{"formula": "SnZrBa2O6", "sg": "P4/mmm, No. 123", "xc": "DFT-PBEsol", "mean atomic volume [Å³/atom]": 14.3}
{"formula": "CuYAs2", "sg": "P4/nmm, No. 129", "xc": "DFT-r2SCAN", "mean atomic volume [Å³/atom]": 18.7, "observed": "volume = 18.67 Å³/atom (293 K, diffraction)"}
{"formula": "Pt2PdCs2S4", "sg": "C2/m, No. 12", "xc": "optB88-vdW", "mean atomic volume [Å³/atom]": 27.0}
{"formula": "half-Heusler NiDySb", "xc": "LDA+U", "mean atomic volume [Å³/atom]": 19.9, "observed": "volume = 20.92 Å³/atom (diffraction)"}
{"formula": "Cd2HgZnTe4", "sg": "C2, No. 5", "xc": "PET-OMat-S (machine-learned potential)", "mean atomic volume [Å³/atom]": 34.7}
{"formula": "Cr2Nb2CN", "sg": "P4mm, No. 99", "xc": "SevenNet-0 (machine-learned potential)", "mean atomic volume [Å³/atom]": 11.3}
{"formula": "CaC2-II", "sg": "C2/c, No. 15", "xc": "PET-MAD-S 1.6+D3(BJ) (machine-learned potential)", "mean atomic volume [Å³/atom]": 16.1, "observed": "CaC2 (P-1): volume = 16.32 Å³/atom (diffraction)"}
{"formula": "Al2PAs", "sg": "R3m", "xc": "DFT-PBEsol", "mean atomic volume [Å³/atom]": 21.7}
{"formula": "AgLi3Cl4", "sg": "Pm-3m, No. 221", "xc": "MACE-MPA-0+D3(BJ) (machine-learned potential)", "mean atomic volume [Å³/atom]": 18.2}
{"formula": "CsRb3", "sg": "Fm-3m", "xc": "PET-OMAD-S (machine-learned potential)", "mean atomic volume [Å³/atom]": 90.3}
{"formula": "Si2CGe", "sg": "P6_3mc, No. 186", "xc": "optB88-vdW", "mean atomic volume [Å³/atom]": 15.7}
{"formula": "Sn2Pb2P2BrCl", "sg": "P2/m", "xc": "DFT-PBEsol", "mean atomic volume [Å³/atom]": 26.7}
{"formula": "SnTiSr2O6", "sg": "P4/mbm, No. 127", "xc": "DFT-PBE", "mean atomic volume [Å³/atom]": 13.0}
{"formula": "In3GaAl2As2Sb4", "sg": "Cm", "xc": "MACE-MPA-0 (machine-learned potential)", "mean atomic volume [Å³/atom]": 30.7}
{"formula": "Cd2Zn2SSeTe2", "sg": "Pm, No. 6", "xc": "Stillinger-Weber (force field)", "mean atomic volume [Å³/atom]": 27.2}
{"formula": "InAlP2", "sg": "Pmc21", "xc": "DFT-r2SCAN", "mean atomic volume [Å³/atom]": 23.0}
{"formula": "ReMoS4", "sg": "Cm, No. 8", "xc": "vdW-DF-cx", "mean atomic volume [Å³/atom]": 17.3}
{"formula": "Al2CuAg", "sg": "P-6m2, No. 187", "xc": "EAM (force field)", "remark": "doubtful: it relaxed to a cell whose proportions differ from the given one's by over 8%", "mean atomic volume [Å³/atom]": 15.6}
{"formula": "ilmenite-type SnZnO3", "xc": "MACE-MPA-0 (machine-learned potential)", "mean atomic volume [Å³/atom]": 11.9}
{"formula": "AlB2-type YB2", "xc": "PET-OMat-S (machine-learned potential)", "mean atomic volume [Å³/atom]": 12.1, "observed": "volume = 12.12 Å³/atom (diffraction)"}
{"formula": "PdPtSi2", "sg": "Pmn2_1, No. 31", "xc": "DFT-r2SCAN", "mean atomic volume [Å³/atom]": 14.9}
{"formula": "YSc2Al3N6", "sg": "Cm", "xc": "PET-MAD-S 1.6 (machine-learned potential)", "mean atomic volume [Å³/atom]": 10.9}
{"formula": "θ-Al2Cu", "sg": "I4/mcm", "xc": "EAM (force field)", "mean atomic volume [Å³/atom]": 14.7, "observed": "volume = 14.96 Å³/atom (diffraction)"}
{"formula": "FeGe2TaO6", "sg": "Fm-3m", "xc": "DFT-PBE", "mean atomic volume [Å³/atom]": 11.5}
{"formula": "Ga5InAs6", "sg": "P31m, No. 157", "xc": "DFT-PBEsol", "mean atomic volume [Å³/atom]": 23.5}
{"formula": "Zn2GeSiN4", "sg": "Pc, No. 7", "xc": "PET-OMat-S (machine-learned potential)", "mean atomic volume [Å³/atom]": 11.1}
{"formula": "AlGaMnCr3", "sg": "P4mm, No. 99", "xc": "DFT-PBEsol", "mean atomic volume [Å³/atom]": 12.0}
{"formula": "SnHfGeSi3N8", "sg": "Pm, No. 6", "xc": "MACE-MPA-0 (machine-learned potential)", "mean atomic volume [Å³/atom]": 12.7}
{"formula": "AlGaAs2", "sg": "P4/mmm", "xc": "DFT-PBE", "mean atomic volume [Å³/atom]": 19.2}
{"formula": "CoLaSi", "sg": "P4/nmm, No. 129", "xc": "MACE-MPA-0 (machine-learned potential)", "mean atomic volume [Å³/atom]": 19.8}
{"formula": "corundum-type In2O3", "xc": "DFT-PBEsol", "mean atomic volume [Å³/atom]": 12.8, "observed": "volume = 12.61 Å³/atom (diffraction)"}
{"formula": "Pb4Se3S", "sg": "Pm-3m, No. 221", "xc": "DFT-PBE", "mean atomic volume [Å³/atom]": 29.7}